Compound; Symmetry; Case; observed; Functional; Remark; Result
cubic PbTiO₃; -; starting from the Pm-3m structure; PbTiO3 (P4mm): volume 12.67 Å³/atom (158 K, diffraction); MS2; -; volume 12.1 Å³ per atom
IrAuGe₂; Pmn2₁, orthorhombic; -; -; r2SCAN meta-GGA; -; computed band-gap energy 0.00 eV
cubic double perovskite Sr₂NiWO₆; -; -; Sr2NiWO6 (I4/m): ordered moment 1.9 μB (for Ni, give or take 0.2, at 1.5 K, by neutron diffraction, on a powder); DFT-LDA; -; largest local magnetic moment (spin contribution) 1.543 μ_B
Al; -; -; volume 16.60 Å³/atom (diffraction); DFT (PBEsol); -; volume 16.2 Å³ per atom
Ga2TeSe; -; sheet, +1% uniaxial strain in its plane, at right angles to a shortest lattice vector; -; SevenNet-l3i5+D3(BJ) (machine-learned potential); -; "energy relative to the unstrained structure 0.382 meV/atom; uniaxial membrane stress (negative in compression) 0.370 N/m"
Ag2Se; Fm-3m; -; Ag2Se (P212121): volume 19.86 Å³/atom (290 K, diffraction); DFT (PBEsol); -; volume 20.8 Å³ per atom
half-Heusler ZrPdSn; -; -; volume 21.05 Å³/atom (diffraction); DFT (PBEsol); -; volume 20.9 Å³ per atom
HfNbTi₂O₈; Cm, monoclinic; (001) in-plane biaxial strain of +0.75%; -; SevenNet-l3i5 (machine-learned potential); -; "energy relative to the unstrained structure 1.270 meV/atom; mean in-plane normal stress in the tension-positive convention 1.997 GPa"
zinc-blende GaAs; F-43m; -4.5% uniaxial strain along [111]; unstrained GaAs (F-43m): volume 22.59 Å³/atom (diffraction); GFN1-xTB (tight binding); -; volume 23.5 Å³ per atom
Hf3VSe8; -; sheet, +1.6% biaxial strain in its plane; -; DFT (PBEsol); doubtful; E_vac − EF 5.32 eV
PtPdSe₂S₂; -; 2D slab, ε_biax = +0.8% in plane; -; DFT (PBE); doubtful: the cell may not be fully relaxed; thickness excluding van der Waals radii 6.062 Å
ordered Hf₀.₅Ti₀.₅O₂; Pmc2₁, orthorhombic; -; -; AM05; -; average electron effective mass 1.41 m0
ScGaAl2O6; P-3m1; -; -; DFT (PBE); -; heat of formation -2.82 eV per atom
AuTe₂I; Pmma, orthorhombic; (001) in-plane biaxial strain of -2.4%; unstrained AuTe2I (Pmma): volume 30.24 Å³/atom (diffraction); DFT (PBEsol); -; volume 29.2 Å³ per atom
AlW3; R-3m; -; -; DFT (PBE); -; computed band-gap energy 0.00 eV
Ge3Si; P63mc; -; -; PBE+D2; doubtful: it includes the strain energy of another functional's geometry; heat of formation 0.03 eV per atom